Simulation summary

Formula  Space group  System  Theory  Remark  Result  observed
Na3BiO4  No. 13  neutral missing Na atom (site 3 of 3), 32-atom supercell  HSE06+D3(BJ)  doubtful  theoretical maximum gap around the Fermi energy 1.964 eV  undoped Na3BiO4 (monoclinic, P2/c): band gap 2.61 eV (powder)
KH2OBr2Cl  No. 7  -  MACE-MPA-0 (machine-learned potential)  -  θ_D^el 111.7 K  -
HfZrN2  No. 187  -  GGA-PBEsol  -  a 3.144 Å; c lattice constant 5.415 Å; density 10.67 g/cc; average distance from each atom to its closest neighbor 2.258 Å; minimum distance between any two atoms 2.252 Å  -
LuInO3  No. 148  -  GGA-PBEsol  -  highest Γ-point phonon frequency of the simulation cell 595.2 cm⁻¹  -
Pb5SSe4  C2/m  Al substituting for Pb (site 1 of 3), 1 in 15  r²SCAN  -  theoretical maximum gap around the Fermi energy 0.886 eV; theoretical energy separation between the highest filled and lowest empty states 0.000 eV  -
HfNi2Si2  No. 139  (100) slab, slab thickness = 7.4 Å  r²SCAN  -  E_vac − E_F 4.76 eV  -
Zn2GeO4  No. 122  (110) slab, slab thickness = 12.6 Å  GGA-PBE  -  E_vac − E_CBM 5.42 eV  -
HfSiC2  No. 186  (11-20) slab, slab thickness = 8.4 Å  PET-OMat-S (machine-learned potential)  -  surface energy per unit area 1.35 J/m²  -
In2AlP3  No. 164  (10-10) slab, slab thickness = 13.0 Å  GGA-PBEsol  -  E_vac − E_F 4.61 eV  -
Ge4SOSeTe  No. 6  -  GGA-PBE  doubtful: it includes the strain energy of another functional's geometry  excess enthalpy over a mechanical mixture of Pm Ge4S2SeTe and Pm Ge4O2SeTe 32.90 meV/atom  -
AgCuIn4  No. 97  Ni at the Ag position, on 1 of 4 sublattice sites  r²SCAN  -  density of states within about 0.4 eV of the Fermi energy 0.386 states/eV per atom  -
CaMnSi  P4/nmm  neutral Si vacancy, 24-atom cell  GGA-PBEsol  -  density of states within about 0.4 eV of the Fermi energy 0.813 states/eV per atom; spin polarization ratio near the Fermi energy -17.94 %; total magnetization of the cell 16.39 Bohr magnetons; largest on-site spin moment 2.526 Bohr magnetons  -
Cr3PtSe8  -  sheet  r²SCAN  doubtful: it includes the strain energy of another functional's geometry  alloy formation energy referenced to the corresponding CrSe2 and PtSe2 sheets 15.98 meV/atom  -
MoSeTe  No. 160  -  HSE06@PBE  -  theoretical direct band gap 1.963 eV  -
MgNi2O4  No. 88  -  LDA  -  largest on-site spin moment 0.719 Bohr magnetons  -
NbMoN2  No. 187  -  GGA-PBEsol  -  formation enthalpy -0.90 eV/atom  -
zinc-blende SiGe  F-43m  -  GFN1-xTB (tight binding)  -  cell volume per atom 23.1 Å³ per atom  -
MgV2O6  C2/m  (110) surface, 6.4 Å film  PBE+U  -  theoretical direct band gap 2.884 eV  -
Pt2Pd2GeSi3  No. 6  (001) biaxial strain ε_∥ = -1.6%, ordered-cell indexing  GGA-PBEsol  -  density of states within about 0.4 eV of the Fermi energy 0.285 states/eV per atom  -
MoSiC2  No. 156  -  GGA-PBEsol  -  theoretical band gap 0.00 eV  -
GdFeO3-type YTiO3  -  -  GGA-PBE  -  cell volume per atom 11.7 Å³ per atom  volume 11.47 Å³/atom (127 K, diffraction)
rutile GeO2  -  (001) slab, slab thickness = 4.3 Å  GGA-PBE  doubtful: it includes the strain energy of another functional's geometry  surface energy per unit area 1.99 J/m²  -
Ga4P3As  No. 38  neutral missing P atom (site 2 of 2), 32-atom supercell, referenced to the pure elements  WC  doubtful: it includes the strain energy of another functional's geometry  defect formation enthalpy ΔH_f 3.27 eV  -
CuAl3  No. 12  Si at the Al position (next to 8 Al and 4 Cu), on 1 of 27 sublattice sites  RPBE  doubtful: it includes the strain energy of another functional's geometry  energy of substitution 0.53 eV  -